Compound & Space group & Case & Method & Remark & Formation energy [eV per atom] & experiment \\
\hline
Au3Be3LiMn & R3 & - & PET-OMat-S (machine-learned potential) & - & -0.12 & - \\
GeNiPt2 & Pmn2_1 & - & r2SCAN+rVV10 & doubtful: it includes the strain energy of another functional's geometry & -0.18 & - \\
HfSi4Ta5Zr2 & Cmm2 & - & MACE-MPA-0 (machine-learned potential) & - & -0.62 & - \\
Mo2NbS8W & P-6m2 & - & rVV10 & doubtful: it includes the strain energy of another functional's geometry & -0.96 & - \\
KO6ScTi2 & I-42m & - & PBE & - & -2.84 & - \\
C8K & Fddd & - & PBE & - & -0.15 & formation enthalpy -7.8 kcal/mol (298 K) \\
Co3MoNi3Ta & Pm & - & PBE & - & -0.18 & - \\
YBiCr2O6 & R3 & - & PBE & - & -2.02 & - \\
C5Nb2Ta2V & Imm2 & - & BLYP & doubtful: it includes the strain energy of another functional's geometry & -0.63 & - \\
Ga2LiPd & Pm-3m & - & PBEsol & - & -0.49 & - \\
EuSc2PtSi3 & Pnma & - & PBE+U & - & -0.85 & - \\
boehmite (AlHO2) & Cmc2_1 & - & PBE+D3(BJ) & - & -2.37 & formation enthalpy -994.2 kJ/mol (powder, 298 K, high-temperature oxide-melt drop solution calorimetry) \\
Ga3Al3N3As2P & P31m & - & r²SCAN & - & -0.41 & - \\
CdGaOs2Zn4 & R-3m & - & PBE & - & 0.33 & - \\
N2TiZr3 & Imma & Imm2 order & WC & doubtful: it includes the strain energy of another functional's geometry & -1.37 & - \\
In3Ag5O4 & C2/m & - & MACE-MPA-0 (machine-learned potential) & - & -0.33 & - \\
GeMnTm & Pnma & - & PBE & - & -0.53 & - \\
TiReTe4 & P-6m2 & - & vdW-DF-cx & doubtful: it includes the strain energy of another functional's geometry & -0.16 & - \\
Sr2ZnReO6 & Fm-3m & - & SevenNet-l3i5 (machine-learned potential) & - & -2.13 & - \\
CHf2N2V & I4mm & - & SCAN & not the ground state; doubtful: it includes the strain energy of another functional's geometry & -1.39 & - \\
AgInSTe & C2 & C2 order & r²SCAN & doubtful: it includes the strain energy of another functional's geometry & -0.45 & - \\
HfO6Zr2 & P-3m1 & - & optB86b-vdW & doubtful: it includes the strain energy of another functional's geometry & -3.69 & - \\
O5TaV & Pmn2_1 & - & r²SCAN & doubtful: it includes the strain energy of another functional's geometry & -2.77 & - \\
C2Li3Sn & Imm2 & - & PBE & - & 0.43 & - \\
NbWTi2O8 & Cm & - & PBEsol & - & -2.68 & - \\
CsInS2 & I4/mcm & - & r²SCAN & - & -1.15 & - \\
C2GeMg2Mn5 & P4/mbm & - & PBE & - & 0.01 & - \\
InGaAlSb3 & P3m1 & - & PBE & - & -0.15 & - \\
CO8Si3 & Fmm2 & - & MACE-MPA-0 (machine-learned potential) & - & -2.37 & - \\
hexagonal Li3P & - & - & PBE & - & -0.72 & - \\
BrClK2 & R-3m & - & PET-OMat-S (machine-learned potential) & - & -1.98 & - \\
MgO4Sn2 & R3m & - & SevenNet-0 (machine-learned potential) & - & -1.66 & - \\